First-principles data

With MACE-MPA-0 (machine-learned potential), we obtain for InCu2ScO4 (No. 164) (+3% (0001) biaxial strain) a volume of 14.3 Å^3/atom.
Calculations on Sc2BN3 (I4/mmm) with PET-MAD-S 1.6 (machine-learned potential) yield a volume of 10.8 Å^3/atom.
Calculations on PtRuGeSi (No. 99) with MACE-MPA-0 (machine-learned potential) yield a volume of 14.5 Å^3/atom.
Calculations on CdCl2 (No. 225) with PET-MAD-S 1.6+D3(BJ) (machine-learned potential) yield a volume of 22.7 Å^3/atom. Experimentally, CdCl2 (R-3m) has a volume of 24.94 Å³/atom (diffraction).
Calculations on NbInO2Te2 (No. 4) (uniaxial [001] strain of -2%) with GGA-PBEsol yield a volume of 20.3 Å^3/atom.
Calculations on SiO2 (No. 33) (+3% (001) biaxial strain) with GGA-PBE yield a volume of 16.4 Å^3/atom. When unstrained SiO2 (P3121) is measured, the volume is 12.58 Å³/atom (diffraction).
Calculations on Al3P2As (No. 44) with PBE+D3 yield a volume of 21.3 Å^3/atom.
With PET-OMat-S (machine-learned potential), we obtain for Al2Ga4PAs5 (No. 8) (+1.5% (100) biaxial strain) a volume of 23.8 Å^3/atom.
With MACE-MPA-0 (machine-learned potential), we obtain for CuPbK2Cl6 (No. 225) a volume of 28.8 Å^3/atom.
With BLYP, we obtain for PbSnBa2O6 (No. 123) (at 8 GPa) a volume of 15.6 Å^3/atom.
Calculations on Ga2ScBP4 (No. 6) with PET-OMat-S (machine-learned potential) yield a volume of 19.5 Å^3/atom.
Calculations on BiNbLi2O6 (No. 146) (-3% (0001) biaxial strain) with SevenNet-0 (machine-learned potential) yield a volume of 11.8 Å^3/atom.
With LDA, we obtain for FeNi (No. 221) (at 7.5 GPa) a volume of 10.3 Å^3/atom. As measured, FeNi (P4/mmm) at ambient pressure has a volume of 11.49 Å³/atom (diffraction).
With SevenNet-l3i5+D3(BJ) (machine-learned potential), we obtain for AlGa2N3 (No. 156) (+1.5% (0001) biaxial strain) a volume of 11.4 Å^3/atom.
With GGA-PBEsol, we obtain for HfMoTi2O8 (C2/m) a volume of 11.1 Å^3/atom.
With PBEsol+D3, we obtain for AlIn2Cu3O6 (No. 12) (uniaxial [001] strain of +1.5%) a volume of 12.3 Å^3/atom.